Calculated properties

formula  space group  system  method  result  expt.
TlIn3Br4  Pmmn  -  DFT (r2SCAN)  ion-clamped dielectric constant (r²SCAN) 6.59  -
RuIrBeB2  I4mm  -  r2SCAN+rVV10  enthalpy of formation -0.37 eV per atom  -
YBi₂O₄I  P4/mmm, tetragonal  -  r2SCAN+D4  total magnetic moment per atom 0.00 μ_B/atom  -
Na₄UOS₄  I4/m, tetragonal  -  DFT (r2SCAN)  total magnetic moment per atom 0.00 μ_B/atom  -
Zr₂Si₃  Pmmn, orthorhombic  -  DFT (r2SCAN)  enthalpy of formation -0.78 eV per atom  -
SrIr₂GeSi  I4mm, tetragonal  -  DFT (r2SCAN)  volume per atom 18.4 Å^3/atom  -
Sc₂MoO₆  P312, trigonal  -  r2SCAN+rVV10  calculated Kane energy E_P of the lowest direct interband transition 0.68 eV  -
K₂Al₂As₂O₇  P-3m1, trigonal  -  DFT (r2SCAN)  ion-clamped dielectric constant (r²SCAN) 2.73  -
CaTe₂Br  C2, monoclinic  -  r2SCAN+rVV10  density 4.71 g/cm3; energy above the convex hull of competing phases 111 meV/atom; cohesive energy (E_coh) 3.41 eV per atom  -
Sc₂W₂AlC₂N  R-3m, rhombohedral  -  DFT (r2SCAN)  total magnetic moment per atom 0.00 μ_B/atom  -
MgC₂O₄ (anhydrous magnesium oxalate)  P2₁/c, monoclinic  -  r2SCAN, of the electrons alone, at long wavelengths  birefringence Δn 0.143; n 1.665  -
SrMgPF  P4/nmm, tetragonal  -  hybrid DFT (HSE06)  calculated direct band gap 2.47 eV  -
Be (beryllium)  P-3m1, trigonal  -  isotropic Eliashberg theory in r2SCAN  isotropic Eliashberg T_c (r2SCAN) 0.0 K  Be (P63/mmc): superconducting temperature 0.026 K (bulk)
L12 yttrium trialuminide  Pm-3m, cubic  wavelength: 633, thickness: 10  PBE, from the optical spectrum  free-carrier plasma frequency ω_p 5.76 eV  -
BaThTe₂  P6₃/mmc, hexagonal  -  DFT (r2SCAN)  bandwidth of hyperbolic dispersion 0.00 eV; chroma in the L*a*b* color space 19; CIELAB lightness 54; CIELAB a* 1; yellowness (b*) 19; smallest principal plasma frequency ħω_p 2.10 eV  -
KCd(CO₃)F  P-6c2, hexagonal  -  G₀W₀@r2SCAN  minimum direct gap from r²SCAN-based G₀W₀ 6.25 eV; difference between the direct and fundamental band gaps (G0W0 from r2SCAN) 0.00 eV  KCd(CO3)F (P-6m2): optical gap 5.11 eV (powder, diffuse reflectance)